DFT results

1. Co₂F₅ in Cm, No. 8: HSE band gap by HSE06 1.36 eV
2. CsKAu₂Cl₆ in I4̄m2, No. 119: HSE computed least direct gap 0.85 eV
3. ThGaAl in P6̄m2, No. 187: r²SCAN formation energy -0.65 eV per atom
4. CeThNi₄Al₂ in P6̄m2, No. 187: r²SCAN magnetic moment 0.00 μB per atom
5. Rb₂NiFeCl₆ in P4/mmm, No. 123: r²SCAN+U+rVV10 formation energy -1.59 eV per atom
6. TcBr₄ in I4/mmm, No. 139: r²SCAN+rVV10 density 4.93 g/cm³, energy above competing phases 253 meV/atom, cohesive energy 2.83 eV/atom, states at Fermi level 0.41 per eV per atom
7. TlBO2 in P21: r²SCAN+rVV10 volume 16.2 Å³ per atom; vs experiment: TlBO2 (P41): volume 15.91 Å³/atom (diffraction)
8. CsK₂Au₃Bi₂ in C2/m, No. 12: r²SCAN+rVV10 volume 33.9 Å³ per atom
9. CsVWO₆ in Imma, No. 74: r²SCAN shear modulus 101 GPa, Young's modulus 245 GPa
10. Mg₃(BO₃)F₃ in P6₃/m, No. 176: r²SCAN+rVV10 computed band gap 6.40 eV
11. Ca5P8 in C2/m: r²SCAN density 2.54 g/cm³, energy above competing phases -43 meV/atom, cohesive energy 3.97 eV/atom
12. CsPF₆ in R3̄, No. 148: GW (G₀W₀@r²SCAN) computed band gap 13.24 eV
13. Ba₂CuPdO₄ in P1̄, No. 2: r²SCAN largest atomic moment 0.48 μB, magnetisation 0.00 T, lead of parallel spins over the best other order -78 meV per magnetic atom
14. HfMnP in Pnma, No. 62: r²SCAN with spin-orbit coupling in second variation orbital moment of the most magnetic atom in r2SCAN 0.049 μB
15. Li₇N₂F in R3̄m, No. 166: HSE volume 10.2 Å³ per atom
16. Hf₉S in P6̄m2, No. 187, compare: mixture: DFT-LDA computed band gap in LDA 0.00 eV